tetragonal NbS4V (space group I-4m2)
functional: DFT-PBEsol
atomic volume: 17 Å3/atom

orthorhombic AlCl4Cu (space group Cmmm)
functional: PBE+D3(BJ)
atomic volume: 20 Å3/atom
expt.: AlCl4Cu (Pna21): volume 25.06 Å³/atom (293 K, diffraction)

tetragonal ordered Hf0.25Zr0.75O2 (space group P-4m2), under uniaxial strain of -1% in the [001] direction
functional: DFT-PBE
length of lattice vector a: 3.620 Å
length of lattice vector c: 10.44 Å
density: 7.042 g/cm³
mean nearest-neighbour distance: 2.080 Å
shortest O nearest-neighbour distance: 2.077 Å
maximum first-shell O–neighbour separation r_max: 2.083 Å

tetragonal ordered K0.5Na0.5TaO3 (space group P4/mmm), under biaxial strain of +1.2% in the (110) plane
functional: PBE0@PBE
computed minimum direct energy gap: 4.746 eV

hexagonal ordered Si0.5Ge0.5 (space group P-6m2), pressurized to 1 GPa
functional: SCAN
atomic volume: 21 Å3/atom

ordered GaSe0.25S0.75, nanosheet, uniaxial strain εyy = +0.8%, y in-plane and ⊥ shortest lattice vector
functional: r²SCAN+D3(BJ)
E(ε) − E(0): 0.355 meV atom⁻¹
uniaxial stress (tension positive): 0.651 N/m

tetragonal Ba2O6RuTa (space group P4/mmm)
functional: DFT-HSE06
maximum local spin moment: 0.650 μB

rutile HfO2 (space group P42/mnm), +3.6% uniaxial strain along [100], other dimensions held
functional: DFT-PBEsol
mean nearest-neighbour distance: 2.091 Å
shortest Hf nearest-neighbour distance: 2.091 Å
maximum first-shell Hf–neighbour separation r_max: 2.116 Å

rhombohedral Sb3ScSe4Te2 (space group R3m)
functional: PBE+D3(BJ)
atomic volume: 27 Å3/atom

monoclinic ordered Zr0.5Ti0.5O2 (space group C2/m), under biaxial strain of +1.5% in the (010) plane
functional: DFT-r2SCAN
lowest zone-center optical phonon frequency (negative if imaginary): 107.6 cm^-1

sphalerite (SZn)
functional: TPSS
computed minimum direct energy gap: 2.207 eV
expt.: band gap 3.7 eV (zincblende, 300 K)

trigonal NbP2Ru (space group P3m1), pressurized to 6 GPa
functional: DFT-PBEsol
near-Fermi-level density of states (DOS, window half-width ≈ 0.2 eV): 0.832 states/eV per atom
Fermi velocity averaged over the Fermi surface: 3.555 10⁵ m/s

B2 AlIr (space group Pm-3m), pressurized to 2 GPa
functional: PET-OMAD-S (machine-learned potential)
atomic volume: 13 Å3/atom

tetragonal Au2Si2Y (space group I4/mmm)
functional: DFT-PBE
ρλ along the c-axis: 14.89 10⁻¹⁶ Ω m²

trigonal Ba6IrMn5O18 (space group P3m1)
functional: PBE+U
atomic volume: 14 Å3/atom

monoclinic Ca6Co3O12V (space group C2)
functional: DFT-r2SCAN
maximum local spin moment: 2.630 μB

orthorhombic O6Pb2RuZr (space group Pmm2)
functional: SevenNet-l3i5 (machine-learned potential)
atomic volume: 14 Å3/atom

rhombohedral ordered Mg0.2Zn0.8O (space group R3m), under biaxial strain of -2.25% in the (0001) plane, other dimensions fixed
functional: PET-OMAD-S (machine-learned potential)
E(ε) − E(0): 12.38 meV atom⁻¹
⟨σ∥⟩ (tension positive): -7.780 GPa

Mg2ZnO3 (space group P-3m1), +0.8% uniaxial strain along [0001]
functional: r²SCAN+D4
atomic volume: 9 Å3/atom

hexagonal GeMnPt (space group P63/mmc)
functional: DFT (LDA)
total magnetic moment per atom: 1.1 Bohr magnetons per atom
expt.: GeMnPt (P-62c): saturation moment per atom 1.1 μB (powder, 1.8 K, SQUID magnetometry)

antiperovskite Ca3PbO (space group Pm-3m), at 3 GPa
functional: rSCAN
remark: doubtful: so small a gap may close between the k-points
computed energy band gap: 0.0 eV

orthorhombic MoTi (space group Cmmm)
functional: EAM (force field)
remark: doubtful: it relaxed to a cell whose proportions differ from the given one's by over 8%
atomic volume: 17 Å3/atom

chalcopyrite MgP2Si
functional: HSE06@PBE
computed energy band gap: 2.0 eV
expt.: band gap 2.34 eV (chalcopyrite, UV-vis-NIR transmittance)

monoclinic ordered TiGe0.25Si1.75 (space group C2), under uniaxial strain of +3% in the [001] direction
functional: PET-OMat-S (machine-learned potential)
E(ε) − E(0): 10.09 meV atom⁻¹
uniaxial stress (+ tensile, − compressive): 7.233 GPa

hexagonal ordered MnSe0.5Te0.5 (space group P-6m2)
functional: LAK
maximum local spin moment: 4.171 μB

orthorhombic GeNi, pressurized to 3 GPa
functional: DFT-PBE
atomic volume: 13 Å3/atom
expt.: GeNi (Pnma) at ambient pressure: volume 13.40 Å³/atom (diffraction)

trigonal ordered W0.5Mo0.5Al5 (space group P312), pressurized to 4 GPa
functional: PET-OMat-S (machine-learned potential)
atomic volume: 15 Å3/atom

cubic AuCo3 (space group Pm-3m), +4.5% [111] uniaxial strain, lateral dimensions fixed
functional: DFT-PBEsol
mean nearest-neighbour distance: 2.579 Å
shortest Co nearest-neighbour distance: 2.579 Å
maximum first-shell Co–neighbour separation r_max: 2.657 Å

monoclinic AsB3Ga3N5 (space group Cm), +2.4% [100] uniaxial strain, lateral dimensions fixed
functional: SevenNet-l3i5+D3(BJ) (machine-learned potential)
E(ε) − E(0): 2.709 meV atom⁻¹
uniaxial stress (+ tensile, − compressive): 3.219 GPa

rosiaite-type CaO6Sb2
functional: RPBE
computed energy band gap: 2.2 eV
expt.: band gap 5.0 eV (powder, optical)

WS2 (space group P63/mmc), +3% biaxial strain in the (0001) plane
functional: PET-OMAD-S+D3(BJ) (machine-learned potential)
atomic volume: 17 Å3/atom
expt.: unstrained WS2 (P63/mmc): volume 17.68 Å³/atom (diffraction)

PbTiO2Se (space group P4/mmm)
functional: DFT-PBE
atomic volume: 17 Å3/atom